Simulation summary

Within SCAN, FeNbO$_{4}$ (iron(III) niobate) [Cmmm, No. 65] (remark: not the ground state) is found to have a magnetic moment of 0.8 μB/atom.

Within GGA-PBEsol, Al1 Bi1 O3 [R$\bar{3}$c, No. 167] is found to have an enthalpy of formation of -2.2 eV atom⁻¹.

Co1 K1 O2 [Cmme, No. 67] (-2% biaxial strain in the (110) plane) was studied in PET-OMat-S (machine-learned potential), where its atomic volume equals 14 Å³ per atom. In the lab, unstrained Co1 K1 O2 (P4/nmm) shows a volume of 14.36 Å³/atom (diffraction).

ordered Sn$_{0.1}$Ge$_{0.9}$ [Imm2, No. 44] was studied in PET-OMat-S (machine-learned potential), where its enthalpy of formation equals 0.0 eV atom⁻¹.